Simulation summary

Compound & Symmetry & System & Method & Cell volume per atom [Å³ per atom] & lab value \\
\hline
W3Pb & Pm-3n & - & SCAN & 16.8 & - \\
Cu$_{3}$Co$_{3}$Pt$_{2}$ & R$\bar{3}$m, rhombohedral & 2 + 2 superlattice & MACE-MPA-0 (machine-learned potential) & 12.6 & - \\
D019 WIr3 & P63/mmc & - & DFT-PBEsol & 14.3 & volume = 14.35 Å³/atom (diffraction) \\
Hf$_{2}$YN$_{3}$ & P$\bar{3}$m1, trigonal & - & DFT-PBEsol & 12.1 & - \\
TiCu2 & P6/mmm & - & DFT-PBEsol & 12.8 & - \\
MoNbC$_{2}$ & P6$_{3}$/mmc, hexagonal & - & TM & 11.0 & - \\
Cu$_{2}$SnIn & P$\bar{3}$m1, trigonal & 2 + 2 superlattice & PET-OMAD-S (machine-learned potential) & 18.2 & - \\
Ga$_{4}$InAlAu$_{2}$La$_{2}$ & Pmm2, orthorhombic & 2 + 2 superlattice & DFT-PBEsol & 20.8 & - \\
Cs2BiSbS4 & P3m1 & 3 + 3 superlattice & DFT-PBEsol & 29.0 & - \\
MoNbS$_{4}$ & R3m, rhombohedral & 1 + 1 superlattice & HSE06+D3(BJ) & 17.1 & - \\
YLuAg2Te4 & P-3m1 & 2 + 2 superlattice & DFT (r2SCAN) & 28.5 & - \\
CoVSi$_{2}$ & P4/nmm, tetragonal & - & DFT-PBEsol & 12.0 & - \\
KCsCAs$_{2}$ & Cm, monoclinic & 3 + 3 superlattice & hybrid DFT (HSE06) & 37.3 & - \\
GaKOS & Pmm2, orthorhombic & - & DFT-PBEsol & 20.2 & - \\
Ba$_{2}$CPNBr$_{2}$ & Cm, monoclinic & - & MS2 & 30.6 & - \\
Pt$_{2}$YGe & P6$_{3}$/mmc, hexagonal & - & PET-OMat-S (machine-learned potential) & 19.0 & - \\